First-principles data

α-NaFeO2-type SrHfN2 (space group R-3m), +2% equibiaxial strain in (0001) | r²SCAN | relative change in the (0001) interplanar spacing: -0.808 %
Hf4Al2CB (space group P-3m1) | HISS+SOC | theoretical bandgap: 0.00 eV
Ag6SbAsO8 (space group P23) | TPSS | ΔHf: -0.54 eV/atom
La4Al3GaO12 (space group P-1) | SevenNet-0 (machine-learned potential) (remark: without LO-TO splitting) | ω_max(Γ): 707 cm⁻¹
CuAu-type CuInTe2 | r²SCAN | lowest Γ-point phonon frequency excluding acoustic modes (imaginary reported as negative): 47.85 cm⁻¹ | mean phonon thermal conductivity κph at a temperature of 300 K: 8.247 W/(m K) | lattice contribution to the thermal conductivity normal to the c axis at 300 K: 8.764 W/(m K) | c-axis phonon thermal conductivity κph at T = 300 K: 7.214 W/(m K) | isotropic average of the lattice thermal conductivity tensor at 300 K in the absence of isotopic disorder: 8.365 W/(m K); vs expt.: CuInTe2 (I-42d): thermal conductivity = 5.5 W/(m K) (polycrystal, 300 K); CuInTe2 (chalcopyrite, I-42d): thermal conductivity = 4.9 W/(m K) (300 K)
La2AlSi2 (space group Immm) | GGA-PBEsol | bulk modulus B0: 76 GPa
YSbO3 (space group R3m) | MACE-MPA-0 (machine-learned potential) | Debye characteristic temperature from elastic data: 303.8 K
ScIn2S4 (space group Imma) | PET-MAD-S 1.6 (machine-learned potential) | G_Hill: 18.63 GPa | VRH-averaged elastic modulus E: 50.72 GPa | ν_VRH: 0.361 | longitudinal sound speed in the polycrystalline material: 4.598 km s⁻¹ | S-wave velocity of the polycrystalline material: 2.143 km s⁻¹ | Debye characteristic temperature from elastic data: 250.6 K
Mg2ScWS6 (space group R3) | PET-OMAD-S (machine-learned potential) | single-crystal elastic constant C44: 46.55 GPa | largest normal-mode wavenumber at the simulation cell's Brillouin-zone center: 407.3 cm⁻¹ | ν_VRH: 0.304 | longitudinal sound speed in the polycrystalline material: 5.715 km s⁻¹ | S-wave velocity of the polycrystalline material: 3.031 km s⁻¹ | Debye characteristic temperature from elastic data: 375.5 K
CsRb2KH4 (space group P4/mmm) | HSE | lowest Γ-point phonon frequency excluding acoustic modes (imaginary reported as negative): 43.50 cm⁻¹
MgCdZn2Te4 (space group Amm2) | PET-OMAD-S (machine-learned potential) | mean atomic volume: 32.5 Å³/atom
CdMgSSe (space group Cm) | PET-OMat-S (machine-learned potential) | lowest Γ-point phonon frequency excluding acoustic modes (imaginary reported as negative): 38.51 cm⁻¹
CsHgInBr6 (space group P312) | DFT-LDA | ΔHf: -1.26 eV/atom
Te2Se (space group P63mc) | DFT-LDA | mean atomic volume: 28.1 Å³/atom
Rb4CsH5 (space group R-3m) | GGA-PBEsol | ΔHf: -0.19 eV/atom
ScInSb2Te6 (space group Imm2) | r²SCAN (remark: doubtful) | density of states within about 0.2 eV of the Fermi energy: 0.346 states/eV per atom
YNaSSe (space group Cmmm) | GGA-PBEsol | εs: 27.6
AgHg2Ga (space group R3m) | GGA-PBEsol | bulk modulus B0: 68 GPa
Ca2GeTe2F2 (space group P-4m2) | HSE | lowest Γ-point phonon frequency excluding acoustic modes (imaginary reported as negative): 27.17 cm⁻¹
KAsF4 (space group C2) | r²SCAN | ΔHf: -2.56 eV/atom
CaSr3Zn2 (space group P4mm) | optB88-vdW | mean atomic volume: 34.5 Å³/atom
Sc4HfNbCo6 (space group I4/mmm) | GGA-PBEsol | magnetization M: 0.22 μB/atom
VRe (space group Pm-3m) | PBEsol+SOC | mean atomic volume: 13.6 Å³/atom
Zn4SeS2Te (space group I-4) | GGA-PBEsol (remark: without LO-TO splitting) | ω_max(Γ): 306 cm⁻¹